compound & space group & case & theory & remark & result & observed \\
\hline
ZrPt2S2Se4 & C2/m & - & HSE06+D3(BJ) & - & K$_0$ 50 GPa & - \\
Y$_2$SiSe & No. 123 & - & LDA & - & calculated electronic band gap 0.0 eV & - \\
ScSb2Se2S2Br & C2/m & - & HSE06+D3(BJ) & - & calculated E$_g$^dir 1.869 eV & - \\
ZrTaSi$_2$ & No. 11 & - & PET-OMat-S (machine-learned potential) & - & E$_{form}$ -0.7 eV per atom & - \\
Al$_3$NPAs & No. 44 & +1% [010] uniaxial strain, lateral dimensions fixed & r2SCAN0 & - & calculated electronic band gap 2.1 eV & - \\
Cs2RbCl3 & P-3m1 & - & r2SCAN & - & lowest q = 0 optical phonon frequency ν$_{opt}$ (minus sign if imaginary) 43.00 cm-1 & - \\
SrBaNI & No. 164 & - & r2SCAN & - & volume per atom 29 Å³ per atom & - \\
LuAu$_2$In$_2$ & No. 139 & - & optB86b-vdW & doubtful & N(E) within ~0.2 eV of E$_F$ 0.442 states/eV per atom & - \\
ordered Mg$_{0.5}$Zn$_{0.5}$O & No. 123 & at a pressure of 10 GPa & DD-r2SCANH & - & calculated E$_g$^dir 6.348 eV & Mg0.5Zn0.5O (alloy, P63mc): band gap 4.5 eV (film) \\
Ni$_6$SiAs & No. 123 & - & HSE06 & - & calculated electronic band gap 0.0 eV & - \\
LaAg$_3$Si & No. 107 & - & rev-vdW-DF2 & doubtful: it includes the strain energy of another functional's geometry & E$_{form}$ -0.2 eV per atom & - \\
TaNb$_3$V$_4$Al$_4$ & No. 25 & - & PBEsol & - & lowest q = 0 optical phonon frequency ν$_{opt}$ (minus sign if imaginary) 83.37 cm-1 & - \\
Mg$_2$GeO$_4$ (magnesium orthogermanate) & No. 227 & - & HSE06 & - & calculated electronic band gap 5.2 eV & Mg2GeO4 (spinel, Fd-3m): optical gap 5.1 eV (film, spectroscopic ellipsometry) \\
MgTaCo$_2$ & No. 123 & (001) biaxial strain, ε = +1.6% & PBEsol+DMFT & - & highest long-lived on-site d-electron moment in the paramagnetic (PM) phase 0.343 μB; maximum equal-time d-shell moment 1.440 μB; quasiparticle mass renormalization 1.613 & - \\
ScRbO$_2$ & No. 194 & - & MS0 & - & E$_{form}$ -2.6 eV per atom & - \\
Ti$_4$WIr$_3$ & No. 139 & - & BLYP & doubtful: it includes the strain energy of another functional's geometry & E$_{form}$ -0.7 eV per atom & - \\